Simulation summary

Q: What does r2SCAN+D3(BJ) give for TiHf4S6Se4 (space group #156) (-0.5% [1-100] uniaxial strain)?
A: The lattice constant a is 3.628 Å, the cell length c is 29.90 Å, the density is 6.169 g/cm³, the nearest-neighbor distance averaged over all atoms is 2.547 Å, the shortest Se–X distance (X in the first shell) is 2.592 Å and the maximum first-shell Se–neighbour separation r_max is 2.657 Å.

Task: estimate the r²SCAN result for Zn3PtBa (space group #107).
Answer: lattice constant a 4.467 Å, cell length c 10.68 Å, density 8.238 g/cm³ and nearest-neighbor distance averaged over all atoms 2.751 Å

Q: What does r²SCAN give for Al2NP (space group #156) ((11-20) biaxial strain, ε = +0.8%)?
A: The lattice constant a is 3.479 Å, the cell length c is 5.801 Å, the density is 2.720 g/cm³, the nearest-neighbor distance averaged over all atoms is 2.027 Å, the shortest P–X distance (X in the first shell) is 2.249 Å and the maximum first-shell P–neighbour separation r_max is 2.370 Å.

Task: estimate the r2SCAN+D3(BJ) result for ordered Ga0.875Al0.125S (space group #156) (+0.5% [11-20] uniaxial strain).
Answer: lattice constant a 3.577 Å, cell length c 31.10 Å, density 3.706 g/cm³, nearest-neighbor distance averaged over all atoms 2.323 Å, shortest S–X distance (X in the first shell) 2.306 Å and maximum first-shell S–neighbour separation r_max 2.333 Å

Task: estimate the PBEsol result for rhombohedral BaTiO3 (space group R3m) (at 16 GPa).
Answer: lattice constant a 5.478 Å, cell length c 6.709 Å, density 6.662 g/cm³, nearest-neighbor distance averaged over all atoms 2.097 Å, shortest Ba–X distance (X in the first shell) 2.739 Å and maximum first-shell Ba–neighbour separation r_max 2.739 Å
In experiments on BaTiO3 (R3m) at ambient pressure, a = 5.655, c = 6.953 Å (diffraction). In experiments on BaTiO3 (phase not stated) at ambient pressure, the density is 6.02 g/cm³ (with 0.45 wt% Fe2O3).

Q: What does r²SCAN give for w-boron nitride (-2.4% [11-20] uniaxial strain)?
A: The lattice constant a is 2.538 Å, the cell length c is 4.216 Å, the density is 3.554 g/cm³, the nearest-neighbor distance averaged over all atoms is 1.541 Å, the shortest B–X distance (X in the first shell) is 1.541 Å and the maximum first-shell B–neighbour separation r_max is 1.578 Å.
In experiments on unstrained BN (w-BN, P63mc), a = 2.55, c = 4.213 Å (298 K, X-ray structural analysis). In experiments on unstrained BN (wurtzite, P63mc), the density is 3.48 g/cm³ (300 K).

Q: What does r²SCAN give for In3Ru (space group #136) ((110) biaxial strain, ε = +2%)?
A: The lattice constant a is 7.048 Å, the cell length c is 7.445 Å, the density is 8.007 g/cm³, the nearest-neighbor distance averaged over all atoms is 2.689 Å, the shortest Ru–X distance (X in the first shell) is 2.628 Å and the maximum first-shell Ru–neighbour separation r_max is 3.166 Å.
In the lab, unstrained In3Ru (P42/mnm) shows a = 6.995, c = 7.236 Å (powder X-ray diffraction).

Q: What does r²SCAN give for Zn4VTi (space group #123)?
A: The lattice constant a is 2.746 Å, the cell length c is 11.18 Å, the density is 7.097 g/cm³ and the nearest-neighbor distance averaged over all atoms is 2.665 Å.

Q: What does r²SCAN give for hexagonal lithium peroxide (-1.5% [11-20] uniaxial strain)?
A: The lattice constant a is 3.103 Å, the cell length c is 7.591 Å, the density is 2.430 g/cm³, the nearest-neighbor distance averaged over all atoms is 1.779 Å, the shortest O–X distance (X in the first shell) is 1.537 Å and the maximum first-shell O–neighbour separation r_max is 1.537 Å.
Measurements on unstrained LiO (P63/mmc) find a density of 2.26 g/cm³. Measurements on unstrained LiO (P63/mmc) find a = 3.183, c = 7.726 Å (diffraction).

Q: What does rVV10 give for Hf3S4Te2 (space group C2/m) (+2% biaxial strain in the (100) plane)?
A: The lattice constant a is 15.00 Å, the b lattice parameter is 3.814 Å, the cell length c is 9.084 Å, the density is 6.191 g/cm³, the nearest-neighbor distance averaged over all atoms is 2.622 Å and the shortest Hf–X distance (X in the first shell) is 2.517 Å.

Q: What does r2SCAN+D3(BJ) give for 2H-TaSe2 (space group P63/mmc) (+0.8% uniaxial strain along [1-100])?
A: The lattice constant a is 3.466 Å, the cell length c is 12.96 Å, the density is 8.389 g/cm³, the nearest-neighbor distance averaged over all atoms is 2.591 Å, the shortest Se–X distance (X in the first shell) is 2.591 Å and the maximum first-shell Se–neighbour separation r_max is 2.599 Å.
Experimentally, unstrained TaSe2 (2H (C27), P63/mmc) has a = 3.436 Å. Experimentally, unstrained TaSe2 (2H, P63/mmc) has a density of 8.669 g/cm³.

Q: What does r²SCAN give for GaAlZn4La6 (space group #139)?
A: The lattice constant a is 5.283 Å, the cell length c is 23.00 Å, the density is 6.165 g/cm³ and the nearest-neighbor distance averaged over all atoms is 3.254 Å.

Q: What does PBEsol give for CuPt5 (space group #38)?
A: The lattice constant a is 4.551 Å, the b lattice parameter is 8.166 Å, the cell length c is 4.711 Å, the density is 19.71 g/cm³, the nearest-neighbor distance averaged over all atoms is 2.719 Å and the mean Cu–neighbor distance (12 nearest neighbors) is 2.743 Å.

Q: What does r²SCAN give for YRhC2 (space group Amm2) (+2% uniaxial strain along [010])?
A: The lattice constant a is 3.513 Å, the b lattice parameter is 4.759 Å, the cell length c is 6.413 Å, the density is 6.686 g/cm³, the nearest-neighbor distance averaged over all atoms is 1.876 Å and the shortest Rh–X distance (X in the first shell) is 2.076 Å.

Q: What does r2SCAN+D3(BJ) give for chlorine (space group #14) (at a pressure of 1.5 GPa)?
A: The lattice constant a is 3.736 Å, the b lattice parameter is 3.860 Å, the cell length c is 7.450 Å, the density is 2.424 g/cm³, the nearest-neighbor distance averaged over all atoms is 2.017 Å and the shortest Cl–X distance (X in the first shell) is 2.017 Å.
In the lab, Cl2 (orthorhombic, Cmce) at ambient pressure shows a density of 2030 kg/m³.

Task: estimate the r²SCAN result for Ca6SnPbNF (space group F-43m).
Answer: lattice constant a 9.803 Å, density 4.226 g/cm³ and nearest-neighbor distance averaged over all atoms 2.600 Å

Q: What does r2SCAN+rVV10 give for VMoTe4 (space group #187) (-3% [1-100] uniaxial strain)?
A: The lattice constant a is 3.501 Å, the cell length c is 14.14 Å, the density is 7.130 g/cm³, the nearest-neighbor distance averaged over all atoms is 2.688 Å, the shortest Te–X distance (X in the first shell) is 2.673 Å and the maximum first-shell Te–neighbour separation r_max is 2.728 Å.

Q: What does r²SCAN give for Zn2CaTeO6 (space group #146)?
A: The lattice constant a is 5.329 Å, the cell length c is 14.40 Å, the density is 5.547 g/cm³ and the nearest-neighbor distance averaged over all atoms is 1.977 Å.

Q: What does r2SCAN+rVV10 give for GeSbTe3 (space group #11)?
A: The lattice constant a is 7.069 Å, the b lattice parameter is 4.112 Å, the cell length c is 10.41 Å, the density is 6.333 g/cm³, the nearest-neighbor distance averaged over all atoms is 2.874 Å and the interaxial angle β in the conventional cell is 90.77 °.

Task: estimate the r²SCAN result for W3Ta2CN4 (space group #156).
Answer: lattice constant a 2.906 Å, cell length c 14.29 Å, density 15.59 g/cm³ and nearest-neighbor distance averaged over all atoms 2.198 Å

Q: What does r²SCAN give for ordered Sn0.5Ge0.5 (space group #156) (at a pressure of 4.5 GPa)?
A: The lattice constant a is 4.226 Å, the cell length c is 10.47 Å, the density is 5.884 g/cm³, the nearest-neighbor distance averaged over all atoms is 2.567 Å, the shortest Sn–X distance (X in the first shell) is 2.578 Å and the maximum first-shell Sn–neighbour separation r_max is 2.696 Å.

Task: estimate the HSE06 result for LaLiSTe (space group R-3m) (+0.75% biaxial strain in the (10-10) plane).
Answer: lattice constant a 4.687 Å, cell length c 34.88 Å, density 4.555 g/cm³, nearest-neighbor distance averaged over all atoms 2.824 Å, shortest Te–X distance (X in the first shell) 2.829 Å and maximum first-shell Te–neighbour separation r_max 2.854 Å

Task: estimate the r²SCAN result for orthorhombic ZnGeN2 (space group Pna21) (+1.5% biaxial strain in the (001) plane).
Answer: lattice constant a 5.528 Å, b lattice parameter 6.521 Å, cell length c 5.150 Å, density 5.939 g/cm³, nearest-neighbor distance averaged over all atoms 1.913 Å and shortest Ge–X distance (X in the first shell) 1.863 Å
Experimentally, ZnGeN2 (Pna21) has a = 5.467, b = 6.446, c = 5.191 Å (powder XRD, on the paper's own axes).

Q: What does r²SCAN give for alpha-diplatinum silicide?
A: The lattice constant a is 3.942 Å, the cell length c is 5.964 Å, the density is 14.99 g/cm³, the nearest-neighbor distance averaged over all atoms is 2.472 Å, the shortest Si–X distance (X in the first shell) is 2.472 Å and the maximum first-shell Si–neighbour separation r_max is 2.472 Å.
In the lab, it shows a = 3.948, c = 5.963 Å (diffraction) and a density of 16.268 g/cm³ (X-ray).